Computed values

Formula; Space group; Case; experimental value; Theory; Remark; Mean atomic volume [Å³/atom]
Ru3 Zn1; P-6m2; -; -; HISS; -; 13.2
Mg3CdTe4; P-43m; -; -; PBEsol; -; 33.6
ordered In0.5Ga0.5BAs2; Amm2; -; -; PBEsol; -; 18.9
IrIn6; P4/mmm; -2% biaxial strain in the (001) plane; -; PBEsol; -; 23.3
Au2 Cd1 Sn1; Pm; -; -; SevenNet-l3i5 (machine-learned potential); doubtful: it relaxed to a cell whose proportions differ from the given one's by over 8%; 22.3
Ag1 In1 Se3 Zn1; Cm; -; -; PBEsol; -; 25.6
ordered Mg0.5Zn0.5Te; Pmn21; -; -; LDA; -; 30.3
ordered GaP0.4Sb0.6; Imm2; -; -; PET-MAD-S 1.6 (machine-learned potential); -; 25.1
CsTlZrF6; P312; -; -; r2SCAN; -; 23.8
Ag2 Cs3 I1; P4/mmm; -; -; rev-vdW-DF2; -; 46.2
zinc-blende CdTe; F-43m; -; volume 34.01 Å³/atom (diffraction); HSE06; -; 35.3
cubic Cu3N; -; -; volume 13.87 Å³/atom (diffraction); LDA; -; 13.0
B1 C1 Co2 In2 Ni4; I4/mmm; -; -; PBEsol; -; 11.3
ordered In0.75Ga0.25Se0.5S0.5; R3m; -; -; HSE06+D3(BJ); -; 25.5
Cu1 In1; P63/mmc; -; -; HSE06; -; 19.2
Ru2CuAl3; P4/mmm; -; -; PET-OMat-S (machine-learned potential); -; 13.5